Simulation summary

Q: What does optB88-vdW give for WMoSe4 (P-3m1)?
A: The calculated direct band gap is 1.156 eV.
Measurements on WMoSe4 (alloy, P63/mmc) find a smallest direct gap of 1.6 eV (80 K, reflectance).

Task: estimate the PBE result for tetragonal Sr₂TiSnO₆ (I4/m, no. 87) (uniaxial strain ∥ [110]: +3%, transverse dimensions constant).
Answer: calculated direct band gap 2.605 eV

Task: estimate the GW (G0W0 from LDA) result for hexagonal CsBa₂PI₂ (P-6m2, no. 187) (using the CsBa₂PBr₂ cell parameters).
Answer: calculated direct band gap 2.369 eV

Q: What does MS2 give for cubic calcium titanium oxide (at 8 GPa)?
A: The calculated direct band gap is 2.870 eV.
In the lab, CaTiO3 (orthorhombic perovskite, Pnma) at ambient pressure shows a smallest direct gap of 3.5 eV (Gamma-Gamma, approximate).

Task: estimate the revPBE+D3(BJ) result for a nanosheet of germanium carbide (uniaxially strained by -0.8% along a shortest lattice vector).
Answer: calculated direct band gap 2.189 eV

Task: estimate the PBE+D3(BJ) result for trigonal Hf₂ZrSSe₅ (P3m1, no. 156) ((0001) biaxial strain, ε∥ = +1.6%, ε⊥ = 0).
Answer: calculated direct band gap 0.863 eV

Q: What does r2SCAN give for BN (P-6m2) (+1.5% biaxial strain in the (0001) plane)?
A: The calculated direct band gap is 4.983 eV.
Experimentally, BN (hexagonal (h-BN), P63/mmc) has a smallest direct gap of 6.4 eV (film, 300 K, photocurrent spectroscopy).

Q: What does PBEsol give for trigonal MgZn₂O₃ (P3m1, no. 156) (ordered, space group P3m1, 33% unlike pairs)?
A: The calculated direct band gap is 1.206 eV.
Experimentally, MgZn2O3 (alloy, P63mc) has a band gap of 3.99 eV (film, optical transmission).

Task: estimate the PBEsol result for tetragonal InY₂AlN₄ (P-4m2, no. 115) (remark: doubtful: the gap is so narrow that the bands may be crossed or inverted).
Answer: calculated direct band gap 0.798 eV

Q: What does PBEsol+U give for rhombohedral CsCuF₂ (R-3m, no. 166)?
A: The calculated direct band gap is 1.835 eV.

Task: estimate the PBE0@PBE result for cubic MgAg₆Cl₈ (Fm-3m, no. 225) (+0.8% equibiaxial strain in (110)).
Answer: calculated direct band gap 3.358 eV

Task: estimate the PBEsol result for trigonal InGa₅P₆ (P3m1, no. 156).
Answer: calculated direct band gap 0.848 eV

Task: estimate the PBE0@PBE result for rutile HfO2 (P42/mnm).
Answer: calculated direct band gap 6.483 eV
Measurements on HfO2 (monoclinic, P21/c) find a smallest direct gap of 5.61 eV (powder, 300 K, diffuse reflectance).

Q: What does r2SCAN give for tetragonal KSrBr₃ (P4/mbm, no. 127)?
A: The calculated direct band gap is 4.505 eV.

Q: What does LDA+U give for a sheet of CrCl3?
A: The calculated direct band gap is 2.687 eV.

Q: What does PBE0@PBE give for alpha-CsPbI3 (Pm-3m) (remark: doubtful: the k-mesh, or the interpolation on it, may be too coarse)?
A: The calculated direct band gap is 2.471 eV.

Q: What does PBE give for monoclinic CuGaW₂O₈ (P2, no. 3) ((001) biaxial strain, ε∥ = -4.5%, ε⊥ = 0)?
A: The calculated direct band gap is 0.614 eV.

Q: What does revPBE give for orthorhombic Cu₃NbSe₂S₂ (Cmm2, no. 35)?
A: The calculated direct band gap is 1.927 eV.

Q: What does HSEsol give for orthorhombic YSc₂InN₄ (Pmm2, no. 25) ((001) biaxial strain, ε∥ = +2.4%, ε⊥ = 0)?
A: The calculated direct band gap is 1.749 eV.

Task: estimate the HSE06 result for monoclinic TaBiV₂O₁₀ (Pm, no. 6) (using the TaNbV₂O₁₀ cell parameters).
Answer: calculated direct band gap 2.190 eV

Q: What does HSEsol give for tetragonal Hf₃TiS₈ (P-4m2, no. 115)?
A: The calculated direct band gap is 1.172 eV.

Q: What does HSE06@PBE give for orthorhombic InGa₂P₃ (Imm2, no. 44) (+1% equibiaxial strain in (001))?
A: The calculated direct band gap is 2.035 eV.

Q: What does RPBE give for BaAl2HfO6 (R32) (on the lattice of BaAl2TiO6)?
A: The calculated direct band gap is 3.322 eV.

Task: estimate the revTPSS result for orthorhombic InGa₂Sb₃ (Cmc2₁, no. 36) (remark: doubtful: the gap is so narrow that the bands may be crossed or inverted).
Answer: calculated direct band gap 0.088 eV